1. SnPbGe4S2Te4 [Cm]: MACE-MPA-0 (machine-learned potential) V/N 28 Å^3/atom
2. hexagonal ZrPdIn [P6_3/mmc]: SevenNet-l3i5 (machine-learned potential) V/N 19 Å^3/atom
3. triclinic Hf2TiSe3S3 [P1]: LDA V/N 21 Å^3/atom
4. Mg2CdZnO4 [R-3m], +3% uniaxial strain along [0001]: r2SCAN V/N 11 Å^3/atom
5. monoclinic CdSbO2Cl [P2_1/m]: PBEsol V/N 18 Å^3/atom
6. rhombohedral MoCl3 [R-3c]: r2SCAN (remark: not the ground state) V/N 23 Å^3/atom; vs observed: MoCl3 (C2/c): volume = 22.32 Å³/atom (diffraction)
7. monoclinic Fr6H2BrCl3 [Cm], biaxially strained by -3% in the (100) plane: HISS V/N 41 Å^3/atom
8. trigonal TiMo2S5Se [P3m1]: vdW-DF2 V/N 21 Å^3/atom
9. tetragonal AgAlTe2 [I-42d]: r²SCAN+D3(BJ) V/N 30 Å^3/atom; vs observed: volume = 29.31 Å³/atom (diffraction)
10. orthorhombic NbPd2 [Immm]: PET-MAD-S 1.6 (machine-learned potential) V/N 16 Å^3/atom
11. orthorhombic RuCu [Amm2]: AM05 V/N 12 Å^3/atom
12. tetragonal HfTi2AlB [P4/mmm]: HSE06 V/N 16 Å^3/atom
13. monoclinic K3RbCu2Sb2 [Pm]: r2SCAN V/N 33 Å^3/atom
14. tetragonal Ba2Cu2ZnO2Se2 [I4/mmm]: r2SCAN V/N 18 Å^3/atom
15. orthorhombic TaCoNiCu [Pmmm]: HSE06 (remark: doubtful: a missing or small moment may come from starting with too little spin, or none) V/N 12 Å^3/atom
16. TiGe2O6 [P-31m]: rigid-ion Morse (force field) V/N 10 Å^3/atom
17. ZrNb2MoS8 [P3m1]: r²SCAN+D3(BJ) V/N 20 Å^3/atom
18. rhombohedral Ca2AuO2Br [R-3m], biaxially strained by -4.5% in the (0001) plane: PBEsol V/N 18 Å^3/atom
19. InAl3N4 [P3m1]: r2SCAN V/N 12 Å^3/atom
20. trigonal Sr3AsP [P3m1]: HSE06 (remark: doubtful: it relaxed to a cell whose proportions differ from the given one's by over 8%) V/N 33 Å^3/atom
21. trigonal BaCu2S2 [P-3m1]: r2SCAN V/N 20 Å^3/atom; vs observed: BaCu2S2 (Pnma): volume = 19.51 Å³/atom (diffraction)
22. cubic BN, uniaxial strain ∥ [001]: +2.4%: optB88-vdW V/N 6 Å^3/atom; vs observed: unstrained BN (F-43m): volume = 5.91 Å³/atom (diffraction)
23. tetragonal In6AlP7 [I-4m2]: PET-MAD-S 1.6 (machine-learned potential) V/N 25 Å^3/atom
24. trigonal Sn3Ge2S10 [P-3m1], biaxially strained by -2.4% in the (0001) plane: r²SCAN+rVV10 V/N 21 Å^3/atom